Simulation summary

triclinic Ag3LiTe2 [P-1, No. 2]
functional: r2SCAN+rVV10
formation enthalpy: -0.33 eV/atom

CaLaAl4 [F-43m]
functional: r2SCAN
formation enthalpy: -0.43 eV/atom

orthorhombic tetrasodium silicate [Cmcm, No. 63]
functional: r2SCAN
formation enthalpy: -2.20 eV/atom
observed: Na4SiO4 (P-1): formation enthalpy = -503.5 kcal/mol (298 K)

Li7Mn5As6 [C222]
functional: r2SCAN
formation enthalpy: -0.69 eV/atom

Li5CaYbBi3 [I4mm]
functional: r2SCAN+rVV10
formation enthalpy: -0.79 eV/atom

cubic TlLiRb2F6 [Fm-3m, No. 225]
functional: PBE0
formation enthalpy: -2.56 eV/atom

orthorhombic GdBaRbH6 [Imm2, No. 44]
functional: r2SCAN
formation enthalpy: -0.46 eV/atom

tetragonal UNa4O5 [I4/m, No. 87]
functional: PBE
formation enthalpy: -2.33 eV/atom
observed: formation enthalpy = -2457 kJ/mol (298.15 K, assessed value quoted from a thermodynamic review)

orthorhombic Na2H2O [Pnma, No. 62]
functional: PBE
formation enthalpy: -0.85 eV/atom

Re2FeCoB2 [Pmc21]
functional: r2SCAN
formation enthalpy: -0.18 eV/atom

orthorhombic Sn2In2Sc [Cmmm, No. 65]
functional: r2SCAN
formation enthalpy: -0.20 eV/atom

cubic Tl2TeBr6 [Fm-3m, No. 225]
functional: r2SCAN+rVV10
formation enthalpy: -0.67 eV/atom

rhombohedral Co3VTa2 [R-3m, No. 166]
functional: PBE
formation enthalpy: -0.28 eV/atom

orthorhombic KAsTeO6 [Imma, No. 74]
functional: r2SCAN+rVV10
formation enthalpy: -1.44 eV/atom

tetragonal Ga4MnN5 [I-4, No. 82]
functional: PBE
formation enthalpy: -0.28 eV/atom

orthorhombic Ta2LaO6 [Pmma, No. 51]
functional: r2SCAN
formation enthalpy: -3.29 eV/atom

cubic HfLiRbF6 [F-43m, No. 216]
functional: r2SCAN+rVV10
formation enthalpy: -3.69 eV/atom

h-boron nitride [P6_3/mmc, No. 194]
functional: r2SCAN+rVV10
formation enthalpy: -1.41 eV/atom
observed: formation enthalpy = -254.4 kJ/mol (hexagonal, 298 K)

Ba2CuO2Br [R3m]
functional: r2SCAN+rVV10
formation enthalpy: -2.04 eV/atom

orthorhombic TaLi2KS4 [Ama2, No. 40]
functional: r2SCAN+rVV10
formation enthalpy: -1.36 eV/atom

orthorhombic cesium vanadium trioxide [Pbcm, No. 57]
functional: r2SCAN+U
formation enthalpy: -2.44 eV/atom

HoIr2 [Fd-3m]
functional: PBE
formation enthalpy: -0.81 eV/atom

orthorhombic Ga3Zr2Lu [Cmcm, No. 63]
functional: r2SCAN
formation enthalpy: -0.69 eV/atom

CdI2-type zirconium(IV) selenide
functional: optB86b-vdW
formation enthalpy: -1.37 eV/atom

tetragonal Ga5Au3Y2 [P-4m2, No. 115]
functional: r2SCAN
formation enthalpy: -0.61 eV/atom

rhombohedral PrNa3S3 [R-3c, No. 167]
functional: r2SCAN
formation enthalpy: -1.68 eV/atom

hexagonal CuRbSe [P6_3/mmc, No. 194]
functional: optB86b-vdW
formation enthalpy: -0.69 eV/atom

Eu2AsH2 [P-3m1]
functional: r2SCAN
formation enthalpy: -0.90 eV/atom

Cs2Ba2V3F12 [P-3m1]
functional: r2SCAN+U
formation enthalpy: -3.35 eV/atom

GdAl3O6 [P63/m]
functional: PBE
formation enthalpy: -2.97 eV/atom

triclinic S3O5F6 [P1, No. 1]
functional: r2SCAN+D4
formation enthalpy: -1.57 eV/atom

orthorhombic LiSiAsTe [Pca2_1, No. 29]
functional: r2SCAN+rVV10
formation enthalpy: -0.47 eV/atom